PBEsol run on face-centered cubic Mg finished: mean atomic volume = 22.7 Å3/atom [experiment: Mg (P63/mmc): volume 23.24 Å³/atom (diffraction)]